compound, symmetry, system, functional, remark, result, lab value
rhombohedral LaY4N5, R-3m, -, HSE06+D3(BJ)-ATM, -, computed band gap 0.97 eV, -
IrAl, -, "slab model of the (110) surface, approx. thickness 11 Å, Pt instead of the outermost Al", r²SCAN, -, work function 5.68 eV, -
orthorhombic Ca3Au, Pnma, "(010)-oriented surface, 9.7-Å-thick slab", LDA (VWN), doubtful, density of states within about 0.2 eV of the Fermi level 0.896 states/eV per atom, -
C15 SrPd2, -, "Co dopant on a Pd site, 1 out of 16", GGA-PBEsol, -, lattice constant a 7.749 Å; mean distance from the doped site to its 6 nearest neighbours 2.637 Å; change in volume per atom -1.258 %, -
ZrO2 (zirconia), -, "slab model of the (100) surface, approx. thickness 10 Å, S instead of the outermost O", GGA-PBEsol, -, ionization potential 6.58 eV, -
4H-tin disulfide, -, "2D sheet, 2 layers thick", HSE, -, electron affinity 5.00 eV, "SnS2 (P-3m1): electron affinity 4.16 eV (single crystal, 300 K, slight surface contamination, possible band bending, XPS and IPES)"
trigonal ordered Cd0.5Hg0.5S0.5Te0.5, P3m1, "neutral S-on-Cd antisite, supercell size: 36 atoms", GGA-PBEsol, -, mean outward shift of the defect site's first shell of neighbours -0.125 Å; largest shift of a host atom 0.386 Å, -
hexagonal BiTaN2S, P-6m2, "neutral Bi vacancy, vs. pure elements, 30 atoms/cell", SevenNet-l3i5 (machine-learned potential), -, formation energy 1.76 eV, -
BiSb3Te6, Cm, "sheet, 1 layer", PBE+D3(BJ), -, ionization potential 5.02 eV, -
hexagonal Li2MgPb, P6_3/mmc, "(0001)-oriented surface, 13.0-Å-thick slab", r2SCAN+D3(BJ), -, computed band gap 0.00 eV, -
beta-cesium lead iodide, -, -, TPSS, doubtful: it includes the strain energy of another functional's geometry, formation energy -1.14 eV per atom, CsPbI3 (Pnma): formation enthalpy -538.9 kJ/mol (solution calorimetry in DMSO)
γ-indium monoselenide, R3m, "2D sheet, 3 layers thick", HSE06@PBE, -, electron affinity 4.41 eV, "InSe (layered, R3m): electron affinity 4.45 eV (few layers)"
zinc-blende germanium carbide, -, -, GGA-PBEsol, -, lattice constant a 4.564 Å; density 5.915 g/cm³; mean distance to the nearest neighbour 1.976 Å; mean distance from Ge to its 4 nearest neighbours 1.976 Å, -
monoclinic CuAlSSe, Cm, with -2.25% equibiaxial strain parallel to (11-20) in the ordered crystal's frame, GGA-PBE, -, computed gap between filled and empty levels 0.059 eV, -
SrBaH4, P4/mmm, "(101) surface, 3.5 Å film", GGA-PBEsol, doubtful: it includes the strain energy of another functional's geometry, surface energy 0.35 J/m², -
TiNbO4, -, "slab model of the (100) surface, ~10 Å thick ({110} of the parent tetragonal lattice)", GGA-PBE, -, lattice constant a 2.985 Å; lattice constant b 6.826 Å; mean distance to the nearest neighbour 1.932 Å; height between the outermost atoms 9.184 Å, -
cubic CuTe (copper monotelluride), Fm-3m, "(110)-oriented surface, 7.6-Å-thick slab", GGA-PBEsol, -, surface energy 0.69 J/m², -
marcasite ruthenium diphosphide, -, "(010)-oriented surface, 11.7-Å-thick slab", GGA-PBEsol, -, ionization potential 5.45 eV, -
zinc-blende aluminum phosphide, F-43m, -, PET-OMat-S (machine-learned potential), -, longitudinal speed of sound in a polycrystal 7.942 km/s; transverse speed of sound in a polycrystal 4.541 km/s; elastic Debye temperature 545.4 K, Debye temperature 687 K (300 K)
trigonal ZrSSe, P3m1, "2D sheet, 2 layers thick", HSE06@PBE, -, computed band gap 1.40 eV, "ZrSSe (P-3m1): band gap 1.46 eV (single crystal, n-type, approximate)"
Sn4S5Se3, R3m, "neutral S-on-Se antisite, 24-atom cell, from the pure elements", LDA, doubtful, formation energy -0.28 eV, -
monoclinic ordered HfTe1.5S1.5, Pm, "2D sheet, 2 layers thick", PBE+D3(BJ), doubtful, cleavage energy 0.47 J/m², -
trigonal In3PAs2, P3m1, "(11-20)-oriented surface, 4.3-Å-thick slab", PET-MAD-S 1.6 (machine-learned potential), -, surface energy 0.51 J/m², -
rhombohedral KO3Br, R3m, "(11-20)-oriented surface, 11.8-Å-thick slab", GGA-PBEsol, -, surface energy 0.16 J/m², -